[r²SCAN+rVV10] Ba2MgSeO6 (Fm-3m), on the lattice of Ba2MgTeO6: computed smallest direct gap = 1.085 eV
[GFN1-xTB (tight binding)] Al6PAs5 (P-4m2): shear modulus (Hill average) = 29.29 GPa, Young's modulus (Hill average) = 76.82 GPa, elastic constant C11 = 114.6 GPa, elastic constant C12 = 33.65 GPa, elastic constant C13 = 55.32 GPa, elastic constant C33 = 92.68 GPa
[r2SCAN] ordered Cd0.75Zn0.25Se (P-43m): density = 5.484 g/cm³, mean distance to the nearest neighbour = 2.541 Å, lattice constant a = 6.014 Å, mean distance from the Se site to its 4 nearest neighbours = 2.606 Å
[PBEsol+SOC] AgMn2GaTe4 (I-42m) (remark: not the ground state): net moment = 1.24 μB per atom
[PET-OMat-S (machine-learned potential)] HfZrIn (P4/nmm): volume = 23.4 Å³ per atom
[HSE06] vacancy-ordered double perovskite Cs2ZrBr6 (Fm-3m): volume = 38.4 Å³ per atom
[PBEsol] RbKCaO2 (I4mm) (remark: without LO-TO splitting): top optical phonon = 507 cm⁻¹
[LDA] YTiS (P4/nmm): net moment = 0.09 μB per atom
[BEEF-vdW] ZnN (F-43m): volume = 12.4 Å³ per atom
[r2SCAN] Ta4GaGeC2 (P-6m2): volume = 14.2 Å³ per atom
[HSE06] CdCN2 (R-3m), +3% shear deformation between [0001] and [11-20]: mean distance to the nearest neighbour = 1.515 Å, shortest distance from C to its first shell of neighbours = 1.226 Å, longest distance from C to its first shell of neighbours = 1.226 Å
[SevenNet-0 (machine-learned potential)] La2N (P4/mmm): volume = 24.4 Å³ per atom
[B1WC] TlPS2Se2 (C2), lattice fixed to that of InPS2Se2: computed band gap = 1.79 eV
[MACE-MPA-0 (machine-learned potential)] ordered Hg0.4Cd0.6 (C2/m) (remark: doubtful: it relaxed to a cell whose proportions differ from the given one's by over 8%): shear modulus (Hill average) = 4.00 GPa, Young's modulus (Hill average) = 11.51 GPa, Poisson's ratio (Hill average) = 0.439, longitudinal speed of sound in a polycrystal = 1.893 km/s, transverse speed of sound in a polycrystal = 0.625 km/s, elastic Debye temperature = 73.46 K
[rVV10] Li2H6S3O (Cm): volume = 13.8 Å³ per atom
[Stillinger-Weber (force field)] HgZn4SSe4 (R3m), ε_biax = +0.5% in the (10-10) plane (remark: without LO-TO splitting): top optical phonon = 430 cm⁻¹
[HISS] Na2Pd3O4 (Immm): computed band gap = 3.01 eV
[PET-OMAD-S+D3(BJ) (machine-learned potential)] Na2YBiTe4 (P2/m): bulk modulus = 35 GPa
[r2SCAN] MgSnO3 (Pnma) (remark: without LO-TO splitting): top optical phonon = 720 cm⁻¹
[HSE06] WRuPtPd (Pmmm) (remark: without LO-TO splitting): top optical phonon = 212 cm⁻¹
[mBEEF] Y2CS (P6_3/mmc): hole mass (harmonic mean over directions) = 0.430 m_e
[B3LYP] chromatite (CaCrO4), under 2.5 GPa: computed band gap = 3.88 eV
[r2SCAN] TiCo5 (Cmmm) (remark: doubtful): computed band gap = 0.00 eV
[PET-OMat-S+D3(BJ) (machine-learned potential)] CaAl2C2 (P-3m1): elastic constant C44 = 110.6 GPa, Poisson's ratio (Hill average) = 0.165, longitudinal speed of sound in a polycrystal = 9.508 km/s, transverse speed of sound in a polycrystal = 6.024 km/s, elastic Debye temperature = 844.6 K
[r2SCAN] Pb6S2SeTe3 (C2/m) (remark: doubtful): mean electron mass = 0.16 electron masses
[HSE06] MnIr2Ga (P4/mmm): energy of formation = -0.54 eV per atom
[vdW-DF2] PbAg2Se2 (P-3m1): volume = 28.1 Å³ per atom
[MS-B86bl] CsRb2Ir3S6 (Cm), ε_biax = +1% in the (001) plane: computed smallest direct gap = 1.633 eV
[HSE06+D3(BJ)] HfSe3 (P2_1/m), -1.5% [010] uniaxial strain: computed band gap = 0.43 eV [experiment: unstrained HfSe3 (ZrSe3 type, P21/m): optical gap 1.02 eV (diffuse reflectance spectroscopy)]
[RS-DDH] MgTlBiCl6 (P312), ε_biax = +1.2% in the (11-20) plane: computed smallest direct gap = 5.557 eV
[GAM] HfSnS2Se2 (Cm), -1.5% [001] uniaxial strain: computed band gap = 0.00 eV
[LAK] Ni2CuSn (P6_3/mmc): volume = 14.6 Å³ per atom [experiment: Ni2CuSn (Fm-3m): volume 13.05 Å³/atom (diffraction)]